Simulation summary

ZnMoF₆ (#148) | HISS | largest atomic spin magnetic moment 1.308 μ_B
hexagonal Gd₂O₃, (10-10)-plane biaxial strain: -3.6%, cell clamped out of plane | r2SCAN | largest atomic spin magnetic moment 6.888 μ_B | E_strain 38.62 meV per atom | half-trace of the in-plane stress tensor (compression negative) -13.13 GPa
SrMn₂P₂ (#164) | HSE06 (remark: doubtful: it relaxed to a cell whose proportions differ from the given one's by over 8%) | largest atomic spin magnetic moment 4.537 μ_B
Sr₂CrNbO₆ (#12), +3% [010] uniaxial strain, lateral dimensions fixed | CAM-B3LYP (remark: not the ground state) | largest atomic spin magnetic moment 2.580 μ_B | E_strain 10.80 meV per atom | uniaxial stress (tension positive) 9.162 GPa
InGaAlVAs₄ (#6), uniaxially strained by +1.6% along [100] | r2SCAN+D3(BJ) | largest atomic spin magnetic moment 1.915 μ_B | E_strain 1.629 meV per atom | uniaxial stress (tension positive) 1.370 GPa
elpasolite Cs₂NaFeCl₆, sheared by +2.25% between the [001] and [110] axes | PBEsol | largest atomic spin magnetic moment 3.899 μ_B | E_strain 0.490 meV per atom | shear stress τ 0.257 GPa [experiment: unstrained Cs2NaFeCl6 (Fm-3m): ordered moment 3.4 μB (for Fe, 1.5 K, neutron powder diffraction)]
MnO (#36) | PBEsol+SOC | largest atomic spin magnetic moment 4.168 μ_B | magnitude of the largest atomic orbital magnetic moment 0.001 μ_B [experiment: MnO (Fm-3m): ordered moment 4.58 μB (for Mn)]
DyYV₂O₈ (#119) | HSE06 | largest atomic spin magnetic moment 4.939 μ_B
CoSiSO₂ (#26), pressurized to 4 GPa | LDA | largest atomic spin magnetic moment 0.937 μ_B
Mg3NiO4 (Pm-3m) | PBEsol+SOC | largest atomic spin magnetic moment 1.236 μ_B | magnitude of the largest atomic orbital magnetic moment 0.119 μ_B
ilmenite-type ZnMnO₃ | GAM | largest atomic spin magnetic moment 3.176 μ_B
SrMn2NAs (Cmcm), on the lattice of CaMn2NAs | r2SCAN | largest atomic spin magnetic moment 3.297 μ_B
KLa₂RuO₆ (#12) | BLYP (remark: not the ground state) | largest atomic spin magnetic moment 1.863 μ_B
MoHgInF₆ (#149), at the lattice parameters of MoZnInF₆ | HSE06 | largest atomic spin magnetic moment 1.977 μ_B
NiO (#166) | r2SCAN | largest atomic spin magnetic moment 1.592 μ_B [experiment: ordered moment 2 μB (rhombohedral, for Ni, neutron diffraction)]
NaBVO4 (I-4) | OFR2 | largest atomic spin magnetic moment 0.930 μ_B